Simulation summary

HSEsol run on trigonal cobalt(II) chloride (P3̄m1, trigonal) (remark: doubtful: the k-points may have missed a band edge, or a crossing of bands) finished: calculated band gap Eg = 3.80 eV [measured: CoCl2 (R-3m): optical gap 3.35 eV (single crystal, charge-transfer absorption edge)]